Calculated properties

crystal & symmetry & case & theory & remark & top zone-centre optical mode [cm⁻¹] & measured \\
\hline
tetragonal Au$_{2}$ZrSr & P4/mmm & - & PET-OMat-S (machine-learned potential) & without LO-TO splitting & 148 & - \\
hexagonal Ag$_{2}$K$_{2}$SeTe & P$\bar{6}$m2 & - & PBEsol & without LO-TO splitting & 170 & - \\
PbSi3Ge4 & R3m & - & PET-MAD-S 1.6 (machine-learned potential) & without LO-TO splitting & 398 & - \\
trigonal HfCs$_{2}$F$_{6}$ & P$\bar{3}$m1 & - & r²SCAN & without LO-TO splitting & 581 & - \\
tetragonal Ga$_{3}$CuP$_{2}$Te$_{2}$ & P$\bar{4}$m2 & - & PET-OMat-S+D3(BJ) (machine-learned potential) & without LO-TO splitting & 343 & - \\
tetragonal SnCdCu$_{2}$Te$_{4}$ & I$\bar{4}$2m & +0.75% [100] uniaxial strain & PET-MAD-S 1.6 (machine-learned potential) & without LO-TO splitting & 180 & unstrained SnCdCu2Te4 (I-42m): highest zone-centre phonon = 196 cm⁻¹ (powder, Raman) \\
cubic LiNiRhSc & F$\bar{4}$3m & using the ScRhNiZn cell parameters & PET-OMat-S (machine-learned potential) & without LO-TO splitting & 395 & - \\
TaAlRu4 & F-43m & - & HSE06 & without LO-TO splitting & 354 & - \\
rhombohedral In$_{4}$PSb$_{3}$ & R3m & (0001)-plane biaxial strain: -4.5%, cell clamped out of plane & PET-OMAD-S (machine-learned potential) & without LO-TO splitting & 319 & - \\
TiS2 & P63mc & - & rVV10 & without LO-TO splitting & 370 & - \\
trigonal CV$_{2}$ & P$\bar{3}$m1 & applied [0001]–[1$\bar{1}$00] shear of +3.6% & LDA & without LO-TO splitting & 723 & - \\
Fe4HfSi3 & P4/mmm & -3% biaxial strain in the (001) plane, other dimensions held & MACE-MPA-0 (machine-learned potential) & without LO-TO splitting & 426 & - \\
rhombohedral SnHf$_{2}$N & R$\bar{3}$m & - & PBEsol & without LO-TO splitting & 548 & - \\
RuRh3 & P-6m2 & - & PBEsol & without LO-TO splitting & 260 & - \\
MgZn3F8 & Immm & - & PBEsol & without LO-TO splitting & 505 & - \\
Cd2ZnSeTe2 & Cm & - & r²SCAN & without LO-TO splitting & 202 & - \\
tetragonal Cr$_{7}$Mo & I4/mmm & - & HSE06 & without LO-TO splitting & 362 & - \\
tetragonal InNb$_{5}$ & P4/mmm & (001) biaxial strain, ε = +1.2% & PBEsol & without LO-TO splitting & 226 & - \\
Hf2Cr3Mn & R-3m & - & HSE06 & without LO-TO splitting & 352 & - \\
stannite CdCu$_{2}$GeSe$_{4}$ & I$\bar{4}$2m & - & r²SCAN & without LO-TO splitting & 264 & CdCu2GeSe4 (Pmn21): highest zone-centre phonon = 277 cm⁻¹ (powder, 295 K, micro-Raman) \\
Sr3AsBr3 & Pm-3m & - & LDA & without LO-TO splitting & 160 & - \\
monoclinic CuRhTe$_{4}$ & P2/m & - & HSE06 & without LO-TO splitting & 232 & - \\
AgCuIn2Te4 & I-42m & -1% biaxial strain in the (001) plane & PET-OMat-S (machine-learned potential) & without LO-TO splitting & 168 & - \\
rhombohedral Y$_{2}$S$_{3}$ & R$\bar{3}$ & - & PBEsol & without LO-TO splitting & 333 & - \\
orthorhombic ZnCaLi$_{2}$Rb$_{2}$Se$_{4}$ & C222 & - & PBEsol & without LO-TO splitting & 400 & - \\
Y6Zn3AlGa2 & Immm & +2.4% uniaxial strain along [001] & PBEsol & without LO-TO splitting & 262 & - \\
rhombohedral BiAlHg$_{2}$O$_{6}$ & R3 & - & MACE-MPA-0 (machine-learned potential) & without LO-TO splitting & 572 & - \\
cubic CuSc$_{3}$O & Pm$\bar{3}$m & - & SevenNet-l3i5 (machine-learned potential) & without LO-TO splitting & 391 & - \\
trigonal Al$_{2}$In$_{4}$AsSb$_{5}$ & P3m1 & (0001)-plane biaxial strain: +2%, cell clamped out of plane & r²SCAN & without LO-TO splitting & 308 & - \\
tetragonal Al$_{2}$Cr$_{3}$Ti & P4/mmm & - & r²SCAN & doubtful; without LO-TO splitting & 322 & - \\
cubic CdPdRhSc & F$\bar{4}$3m & using the ScRhNiCd cell parameters & PET-OMat-S (machine-learned potential) & without LO-TO splitting & 228 & - \\
monoclinic PdSrO$_{3}$ & C2/m & - & PBEsol & without LO-TO splitting & 612 & - \\